Calculated properties

hafnium titanium nitride (HfTi2N3) (P-3m1), (10-10) face, 5.4 Å thick
functional: MACE-MPA-0 (machine-learned potential)
surface energy: 2.6 J m-2

NiAs-type VP (P63/mmc)
functional: PET-OMat-S (machine-learned potential)
cell volume per atom: 13 A^3/atom
lab value: volume = 13.62 Å³/atom (diffraction)

ferroelectric LiNbO3 (R3c)
functional: PBEsol
elastic stiffness coefficient c44: 61.68 GPa
polycrystalline Poisson's ratio ν (Hill average): 0.258
longitudinal wave velocity of the polycrystalline aggregate: 6.636 km/s
shear sound speed (polycrystalline): 3.792 km/s
ΘD (elastic): 572.8 K
lab value: C44 = 60.2 GPa, Poisson's ratio = 0.25, longitudinal speed of sound = 6.6 km/s (single crystal), transverse speed of sound = 3600 m/s (single crystal, quasi-shear wave, about 5 deg from Z axis in Y-Z plane), Debye temperature = 571 K (single crystal, from elastic constants, niobium-rich crystal, from measured elastic constants)

AlBNP (P3m1), neutral missing nitrogen atom, biaxially strained by -1% in the (0001) plane (ordered-cell indices), supercell of 36 atoms
functional: PBEsol
calculated energy separation between the highest filled and lowest empty states: 0.000 eV